Computed values

compound; space group; theory; remark; calculated energy gap [eV]; experiment
inverse perovskite Ba3GeO; Pnma; r2SCAN+rVV10; -; 0.45; band gap 0.58 eV (orthorhombic inverse perovskite, ceramic, 300 K, diffuse reflectance)
InAsO3; Pnma; HSEsol; -; 3.35; -
orthorhombic NbSr5N5; Pbcm; DFT-r2SCAN; -; 1.52; -
rhombohedral Sn4GeTe4Se; R3m; r2SCAN+rVV10; -; 0.26; -
tetragonal SmSbTe; P4/nmm; DFT-r2SCAN; 4f levels left out; 0.00; -
triclinic WHg3O6; P-1; an optimally tuned hybrid with spin-orbit coupling; -; 2.59; -
monoclinic Bi4La2O9; C2; r2SCANh; -; 2.59; -
monoclinic W4Ba7O19; C2/m; r2SCANh; -; 4.09; -
gamma-magnesium orthogermanate; -; DFT-HSE06; -; 5.22; Mg2GeO4 (spinel, Fd-3m): optical gap 5.1 eV (film, spectroscopic ellipsometry)
monoclinic scandium oxyorthosilicate; C2/c; DFT-r2SCAN; -; 5.09; -
Ag2CdSiTe2Se2; C2; DFT-HSE06; -; 1.27; -
orthorhombic AlCdSbSe; I212121; DFT-r2SCAN; -; 1.04; -
monoclinic Mo5SrO8; P21/c; DFT-HSE06; -; 0.72; -
half-Heusler TiPtSn; F-43m; DFT-r2SCAN; -; 0.98; -
hexagonal PtSrSi; P-6m2; DFT-r2SCAN; -; 0.00; -
zinc-blende beryllium polonide; -; DFT-HSE06; -; 2.21; -